First-principles data

Q: What does HSE06, on the structure from r2SCAN, of the electrons alone, at long wavelengths give for SnAlF₅ [C2/m, monoclinic]?
A: The HSE06 birefringence is 0.039 and the refractive index n (HSE06) is 1.566.

Task: estimate the HSE06, on the structure from r2SCAN+rVV10, of the electrons alone, at long wavelengths result for Sn₄TiS₆ [Cc, monoclinic].
Answer: HSE06 birefringence 0.077 and refractive index n (HSE06) 2.765

Q: What does HSE06, on the structure from r2SCAN+rVV10, of the electrons alone, at long wavelengths give for TiSeO₄ [Pna2₁, orthorhombic]?
A: The HSE06 birefringence is 0.167 and the refractive index n (HSE06) is 2.199.

Q: What does HSE06, on the structure from r2SCAN+rVV10, of the electrons alone, at long wavelengths give for SnO [P213]?
A: The HSE06 birefringence is 0.000 and the refractive index n (HSE06) is 2.613.
Experiment gives SnO (P4/nmm) a refractive index of 2.78 (at 589 nm).

Task: estimate the HSE06, on the structure from r2SCAN, of the electrons alone, at long wavelengths result for Li2WO4 [P2/c].
Answer: HSE06 birefringence 0.290 and refractive index n (HSE06) 1.881
In experiments on Li2WO4 (R-3), the refractive index is 1.658 (powder, at 589 nm, in the basal plane, grain immersion).

Task: estimate the HSE06, on the structure from r2SCAN, of the electrons alone, at long wavelengths result for SnTi₂O₆ [P321, trigonal].
Answer: HSE06 birefringence 0.103 and refractive index n (HSE06) 2.277

Q: What does HSE06, on the structure from r2SCAN+rVV10, of the electrons alone, at long wavelengths give for 2H-SnS₂?
A: The HSE06 birefringence is 0.491 and the refractive index n (HSE06) is 2.540.
In experiments on SnS2 (P-3m1), the size of the birefringence is 0.69 (CdI2 type, single crystal, at 690 nm) and the refractive index is 2.72 (CdI2 type, single crystal, at 2100 nm, in the basal plane, 300 K, reflectivity).

Q: What does HSE06, on the structure from r2SCAN, of the electrons alone, at long wavelengths give for Fe₂BiGdO₆ [R3, rhombohedral]?
A: The HSE06 birefringence is 0.121 and the refractive index n (HSE06) is 2.403.

Task: estimate the HSE06, on the structure from r2SCAN, of the electrons alone, at long wavelengths result for InZnF₃ [P6₃/mmc, hexagonal].
Answer: HSE06 birefringence 0.022 and refractive index n (HSE06) 1.850

Task: estimate the HSE06, on the structure from r2SCAN+rVV10, of the electrons alone, at long wavelengths result for wurtzite GeSi [P63mc].
Answer: HSE06 birefringence 0.135 and refractive index n (HSE06) 3.462

Q: What does HSE06, on the structure from r2SCAN, of the electrons alone, at long wavelengths give for Ti₂La₃Ge₂Si₂N₁₁ [Pba2, orthorhombic]?
A: The HSE06 birefringence is 0.026 and the refractive index n (HSE06) is 2.359.

Task: estimate the HSE06, on the structure from r2SCAN, of the electrons alone, at long wavelengths result for SnTiO₄ [Pnc2, orthorhombic].
Answer: HSE06 birefringence 0.105 and refractive index n (HSE06) 2.167

Q: What does HSE06, on the structure from r2SCAN+rVV10, of the electrons alone, at long wavelengths give for Bi₂O₇Se₂ [P4₂/ncm, tetragonal]?
A: The HSE06 birefringence is 0.059 and the refractive index n (HSE06) is 2.208.

Q: What does HSE06, on the structure from r2SCAN, of the electrons alone, at long wavelengths give for Ti₂AgGdO₆ [Pmn2₁, orthorhombic]?
A: The HSE06 birefringence is 0.069 and the refractive index n (HSE06) is 2.334.

Task: estimate the HSE06, on the structure from r2SCAN+rVV10, of the electrons alone, at long wavelengths result for 2H-MoSe₂ [P6₃/mmc, hexagonal].
Answer: HSE06 birefringence 1.463 and refractive index n (HSE06) 3.529
In the lab, MoSe2 (P63/mmc) shows a size of the birefringence of 1.44 (layered, uniaxial, at 1550 nm, optically negative, spectroscopic ellipsometry) and a refractive index of 3.26 (2H, at 400 nm, Kramers-Kronig reflectivity).

Q: What does HSE06, on the structure from r2SCAN, of the electrons alone, at long wavelengths give for NaSiC₂ [F4̄3m, cubic]?
A: The HSE06 birefringence is 0.000 and the refractive index n (HSE06) is 2.126.